HgZn₃S₃Te(112̄0) surface in #156, film thickness 10.0 Å; DFT-PBEsol; electron affinity 4.19 eV
calcium tin oxide, slab cut parallel to the (110) plane, around 12 Å in thickness, indices relative to the ordered structure's axes, outermost Ca exchanged for Sr; DFT-HSE06 (remark: doubtful: the cells may differ in a second way, such as a distortion that only some of them made, so their differences needn't come from the stated change); electron affinity 2.74 eV
Cs₂RbMnO₄(100) surface in #44, film thickness 6.3 Å; DFT-PBEsol; electron affinity 1.83 eV
WMo₂S₅Te, neutral S vacancy defect (site 2 of 5) in a sheet, 27-atom supercell; DFT-PBEsol (remark: doubtful); electron affinity 4.03 eV
CaAl₂Se₄(100) surface in #97, film thickness 14.9 Å; WC; electron affinity 3.44 eV
InGa₂P₃(100) surface in #5, film thickness 5.9 Å; DFT-HSE06; electron affinity 4.45 eV
CaMg₂P₂O₈(101̄1) surface in #147, film thickness 3.8 Å; HISS; electron affinity 1.95 eV
strontium monotelluride(101̄0) surface in #194, film thickness 15.9 Å; DFT-HSE06; electron affinity 3.07 eV [measured: SrTe (Fm-3m): electron affinity 2.4 eV (temperature dependence of conductivity and thermionic emission)]
Ag₂AuVS₄(100) surface in #121, film thickness 5.5 Å; DFT-r2SCAN; electron affinity 5.02 eV
CsKCd₂Sb₂(112̄0) surface in #164, film thickness 4.8 Å; PBEsol+D3(BJ); electron affinity 2.26 eV
H₂V₂O₅(100) surface in #12, film thickness 11.9 Å; DFT-HSE06 (remark: doubtful); electron affinity 6.25 eV
SmSeO₃Cl(010) surface in #62, film thickness 3.6 Å; HISS; electron affinity 3.86 eV
Mo₂SeTe₃ in #12, free-standing 2D crystal, 1L; DFT-r2SCAN (remark: doubtful); electron affinity 3.72 eV
Hf₂S₃Se, neutral Hf vacancy defect (next to 3 S and 3 Se) in a sheet, 36-atom supercell; DFT-HSE06 (remark: doubtful); electron affinity 6.64 eV
SrLaGaO4 in I4mm, (100) surface, 3.8 Å film; HSE12; electron affinity 1.23 eV
SnGeO₄(100) surface in #109, film thickness 9.8 Å; TM; electron affinity 5.99 eV